DFT results

| compound | space group | case | experiment | functional | remark | result |
|---|---|---|---|---|---|---|
| LiTlZnSe2 | P3m1 | S_Se (next to 1 Li and 3 Zn), 1/12 substitution | - | DD-r2SCANH | - | calculated widest DOS gap near the Fermi level EF 1.793 eV; calculated gap between the highest occupied and lowest unoccupied levels 1.793 eV |
| Rb3ZnH5 | I4/mcm | Sb substituting for Zn, 1 in 4 | - | HISS | doubtful | calculated widest DOS gap near the Fermi level EF 1.608 eV |
| Ga3AlAs2Sb2 | Pm | Pb_Ga (site 3 of 3), 1/12 substitution | - | HSE06 hybrid DFT | - | calculated widest DOS gap near the Fermi level EF 0.238 eV; calculated gap between the highest occupied and lowest unoccupied levels 0.000 eV |
| Ga2TeSe | - | neutral Ga_Te in a sheet, 32-site supercell | - | vdW-DF-cx | - | calculated widest DOS gap near the Fermi level EF 0.723 eV; calculated gap between the highest occupied and lowest unoccupied levels 0.000 eV |
| GeSi4 | I41/amd | P_Ge, 1/10 substitution | Si0.8Ge0.2 (alloy, amorphous): optical gap = 1.62 eV (film, hydrogenated (a-Si1-xGex:H), glow discharge) | HSE06 hybrid DFT | - | calculated widest DOS gap near the Fermi level EF 0.980 eV; calculated gap between the highest occupied and lowest unoccupied levels 0.000 eV |
| Rb2LiGaF6 | R-3m | - | - | HISS | - | calculated widest DOS gap near the Fermi level EF 10.17 eV; calculated gap between the highest occupied and lowest unoccupied levels 10.17 eV |
| M'-YTaO4 | P2/c | Fe substituting for Ta, 1 in 4 | YTaO4 (P2/c): optical gap = 5.1 eV (at an unstated temperature, from absorption and luminescence, on a powder) | HSE06 hybrid DFT | - | calculated widest DOS gap near the Fermi level EF 2.490 eV; calculated gap between the highest occupied and lowest unoccupied levels 2.490 eV; total spin magnetic moment of the cell 3 μ_B; largest local magnetic moment (spin contribution) 2.530 μ_B |
| TiSn4Se10 | - | neutral V_Se (site 1 of 5) in a sheet, 30-site supercell | - | HSE06 hybrid DFT | - | calculated widest DOS gap near the Fermi level EF 0.882 eV; calculated gap between the highest occupied and lowest unoccupied levels 0.882 eV |
| RbKAgP | Amm2 | Cs_Rb, 1/8 substitution | - | TPSSh | - | calculated widest DOS gap near the Fermi level EF 1.675 eV; calculated gap between the highest occupied and lowest unoccupied levels 1.675 eV |
| BaAlBO3F2 | P-62c | Sn_Al, 1/6 substitution | undoped BaAlBO3F2 (P-62c): optical gap = 7.52 eV (UV absorption edge) | SCAN0 | - | calculated widest DOS gap near the Fermi level EF 4.054 eV; calculated gap between the highest occupied and lowest unoccupied levels 2.529 eV; total spin magnetic moment of the cell 1 μ_B; largest local magnetic moment (spin contribution) 0.318 μ_B |
| Cs2TaSBr5 | I4mm | I_Br (site 2 of 2), 1/20 substitution | - | SCAN | - | calculated widest DOS gap near the Fermi level EF 1.951 eV; calculated gap between the highest occupied and lowest unoccupied levels 1.951 eV |
| KLaSiS4 | P21 | - | - | r2SCANh | - | calculated widest DOS gap near the Fermi level EF 3.787 eV; calculated gap between the highest occupied and lowest unoccupied levels 3.787 eV |
| CuHgInTe3 | Cm | - | - | HSE06 hybrid DFT | - | calculated widest DOS gap near the Fermi level EF 0.494 eV; calculated gap between the highest occupied and lowest unoccupied levels 0.494 eV |
| Ga5P2AsSb2 | C2 | neutral Ga_Sb (site 2 of 2), 30-site supercell | - | r2SCAN meta-GGA | - | calculated widest DOS gap near the Fermi level EF 0.277 eV; calculated gap between the highest occupied and lowest unoccupied levels 0.000 eV |
| KBi2SbO6 | R3 | neutral V_K, 40-site supercell | - | r2SCAN+D3(BJ) | - | calculated widest DOS gap near the Fermi level EF 2.513 eV; calculated gap between the highest occupied and lowest unoccupied levels 0.291 eV |
| hexagonal CrSi2 | - | Te_Cr, with 8.33% tellurium | undoped CrSi2 (P6222): band gap = 0.3 eV (approximate value) | HSE06 hybrid DFT | - | calculated widest DOS gap near the Fermi level EF 0.541 eV; calculated gap between the highest occupied and lowest unoccupied levels 0.541 eV |
| K2Na3AuO4 | C2/m | - | - | PBEsol+D3(BJ) | - | calculated widest DOS gap near the Fermi level EF 1.747 eV; calculated gap between the highest occupied and lowest unoccupied levels 1.747 eV |
| In2TiO5 | Cmcm | neutral O vacancy (4-fold site), 32-atom cell | - | HSE06 hybrid DFT | - | calculated widest DOS gap near the Fermi level EF 2.452 eV; calculated gap between the highest occupied and lowest unoccupied levels 2.452 eV |
| Ga2S2Te | I41md | - | - | DD-RSH-CAM | - | calculated widest DOS gap near the Fermi level EF 3.558 eV; calculated gap between the highest occupied and lowest unoccupied levels 3.558 eV |
| Ca2GeP2 | Cmc21 | neutral Li_i, 30-site supercell | - | HSE06 hybrid DFT | - | calculated widest DOS gap near the Fermi level EF 0.606 eV; calculated gap between the highest occupied and lowest unoccupied levels 0.000 eV |
| NbSe2Cl2 | P-1 | Ti_Nb, 1/6 substitution | - | rVV10 | - | calculated widest DOS gap near the Fermi level EF 0.441 eV; calculated gap between the highest occupied and lowest unoccupied levels 0.441 eV |
| Cd3ZnSe4 | Amm2 | - | - | r2SCAN meta-GGA | - | calculated widest DOS gap near the Fermi level EF 1.093 eV; calculated gap between the highest occupied and lowest unoccupied levels 1.093 eV |
| InGa3P3As | Amm2 | neutral As vacancy, 32-atom cell | - | TASK | - | calculated widest DOS gap near the Fermi level EF 0.504 eV; calculated gap between the highest occupied and lowest unoccupied levels 0.315 eV |
| Cd2Zn2SSe3 | P3m1 | neutral Zn vacancy (next to 4 Se), 32-atom cell | - | AM05 | - | calculated widest DOS gap near the Fermi level EF 1.181 eV; calculated gap between the highest occupied and lowest unoccupied levels 0.000 eV |
| Cd4SiSe6 | Cc | In substituting for Si, 1 in 4 | undoped Cd4SiSe6 (Cc): band gap = 1.74 eV (single crystal, direct, photocurrent quantum yield spectra) | CAM-B3LYP | doubtful: the run may have ended in a false, metastable or unconverged electronic or spin state | calculated widest DOS gap near the Fermi level EF 0.859 eV; total spin magnetic moment of the cell 0.500 μ_B; largest local magnetic moment (spin contribution) 0.233 μ_B |
| tetragonal SrTiO3 | - | Ge_Ti, 1/8 substitution | undoped SrTiO3 (perovskite, I4/mcm): band gap = 3.26 eV (single crystal, 3 K, optical absorption) | DD-RSH-CAM | - | calculated widest DOS gap near the Fermi level EF 4.516 eV; calculated gap between the highest occupied and lowest unoccupied levels 4.516 eV |
| cubic Y2O3 | Ia-3 | P substituting for O, 1 in 24 | undoped Y2O3 (Ia-3): band gap = 5.6 eV (approximate) | HSE06 hybrid DFT | - | calculated widest DOS gap near the Fermi level EF 1.910 eV; calculated gap between the highest occupied and lowest unoccupied levels 1.910 eV; total spin magnetic moment of the cell 1 μ_B; largest local magnetic moment (spin contribution) 0.362 μ_B |
| RbLiMoO4 | Cc | Pd substituting for Li, 1 in 4 | - | HSE06 hybrid DFT | doubtful | calculated widest DOS gap near the Fermi level EF 2.845 eV |
| MgSnSi2O6 | - | neutral Mg_Si in a sheet, 30-site supercell | - | DFT-LDA | - | calculated widest DOS gap near the Fermi level EF 3.358 eV; calculated gap between the highest occupied and lowest unoccupied levels 0.024 eV |
| Ga5Al2P7 | R3m | - | - | HSE06 hybrid DFT | - | calculated widest DOS gap near the Fermi level EF 2.241 eV; calculated gap between the highest occupied and lowest unoccupied levels 2.241 eV |
| HgTe | P3221 | Mg_Hg, with 8.33% magnesium | undoped HgTe (F-43m): band gap = 0.0 eV (300 K) | HSE06 hybrid DFT | - | calculated widest DOS gap near the Fermi level EF 1.328 eV; calculated gap between the highest occupied and lowest unoccupied levels 1.328 eV |
| kesterite Cu2ZnGeS4 | I-4 | Ni substituting for Cu (site 2 of 2), 25% Ni | undoped Cu2ZnGeS4 (I-4): band gap = 2.07 eV (300 K, optical transmission) | HSE06 hybrid DFT | - | calculated widest DOS gap near the Fermi level EF 1.762 eV; calculated gap between the highest occupied and lowest unoccupied levels 1.762 eV; total spin magnetic moment of the cell 1 μ_B; largest local magnetic moment (spin contribution) 0.937 μ_B |